Simulation summary

zinc silicon nitride [P3m1] by hybrid DFT (HSE06) → calculated smallest direct gap 1.889 eV
rock-salt ScN [Fm-3m] by RPBE → bulk modulus 191 GPa; vs expt.: bulk modulus = 221 GPa (powder, synchrotron XRD in a diamond anvil cell to 53.9 GPa)
Sr2HfZrO6 [Amm2], at 12 GPa by HSE06@PBE → calculated smallest direct gap 5.744 eV
Ba2NbO6Sc [Amm2], on the lattice of ScPb2NbO6 by DFT (PBE) (remark: doubtful) → hole mass (harmonic mean over directions) 1.661 m_e